When Ca2MnO3Br (P4/nmm, tetragonal) is calculated with r2SCAN+D3(BJ) (remark: not the ground state), the K0 is 56 GPa.
We ran DFT-LDA on Ba2IrHgN (P4/mmm, tetragonal) and found that its K0 is 75 GPa.
We ran PET-OMat-S (machine-learned potential) on Fe4IrCoSi2 (P-4m2) and found that its K0 is 222 GPa.
When Ni6HfGe4 (P-6m2, hexagonal) is calculated with PET-OMat-S (machine-learned potential), the K0 is 164 GPa.
We ran PET-MAD-S 1.6 (machine-learned potential) on InGa3PBi3 (Pmm2, orthorhombic) and found that its K0 is 43 GPa.
We ran GGA-PBEsol on LiTiNO (Pmmn, orthorhombic) and found that its K0 is 154 GPa.
We ran PET-OMat-S (machine-learned potential) on ZnSnHg4S2Se4 (Cm, monoclinic) and found that its K0 is 37 GPa.
We ran PET-OMat-S (machine-learned potential) on Y5CoLi4 (P4/mmm) and found that its K0 is 36 GPa.
When Ta8Ru3Zn (P4/mmm) is calculated with r2SCAN meta-GGA, the K0 is 231 GPa.
We ran r2SCAN meta-GGA on TaGe (Fm-3m) and found that its K0 is 164 GPa.
When L12 VPt3 is calculated with r2SCAN meta-GGA, the K0 is 251 GPa.
We ran PET-OMat-S (machine-learned potential) on Sr2CuSb (Fm-3m) and found that its K0 is 33 GPa.
We ran GGA-PBEsol on FeNi4Zn2Sn (P4/mmm, tetragonal) (remark: not the ground state) and found that its K0 is 170 GPa.
We ran GGA-PBEsol on Gd2NBi (P4/nmm, tetragonal) and found that its K0 is 72 GPa.
We ran GGA-PBEsol on TiSiO4 (Cmmm) and found that its K0 is 257 GPa.
When MoNi3Ge2Si2 (Amm2, orthorhombic) is calculated with SevenNet-0 (machine-learned potential), the K0 is 179 GPa.
We ran GGA-PBEsol on LiTcO4 (Cmcm, orthorhombic) and found that its K0 is 26 GPa.
We ran HSE06 hybrid DFT on Au2ZnIn3 (Pn-3m, cubic) and found that its K0 is 75 GPa.
We ran GGA-PBEsol on MgTi3Ir2NiIn2 (Amm2, orthorhombic) and found that its K0 is 152 GPa.
When 211 MAX phase Hf2AlC is calculated with N12, the K0 is 153 GPa.
We ran GGA-PBEsol on YS2 (C2/m, monoclinic) and found that its K0 is 77 GPa.
When hexagonal ZnTe (P6_3mc, hexagonal) is calculated with PET-OMat-S+D3(BJ) (machine-learned potential), the K0 is 49 GPa. Measurements on ZnTe (F-43m) find a bulk modulus of 51 GPa.
We ran SevenNet-0 (machine-learned potential) on Sc5Co4Cu (P4/mmm, tetragonal) and found that its K0 is 128 GPa.
We ran DFT-LDA on Sc3Sn (Pm-3m, cubic) and found that its K0 is 76 GPa.
We ran SevenNet-l3i5 (machine-learned potential) on Sc2TaNbO8 (P2) and found that its K0 is 169 GPa.
When Ca2PH (P4/nmm) is calculated with PET-OMat-S (machine-learned potential), the K0 is 51 GPa.
When PbHgTe2 (C2/m, monoclinic) is calculated with SevenNet-0 (machine-learned potential), the K0 is 23 GPa.
We ran r2SCAN meta-GGA on Fe4Ir2GaSi (P-4m2, tetragonal) and found that its K0 is 208 GPa.
We ran SevenNet-0 (machine-learned potential) on ScFeNiGe2 (I-4m2, tetragonal) and found that its K0 is 127 GPa.
When CdPo (F-43m, cubic) is calculated with r2SCAN meta-GGA, the K0 is 35 GPa.
We ran EAM (force field) on CoNiCu5 (Cm, monoclinic) and found that its K0 is 129 GPa.
We ran MACE-MPA-0 (machine-learned potential) on CeBiO2Te (P21/m) and found that its K0 is 31 GPa.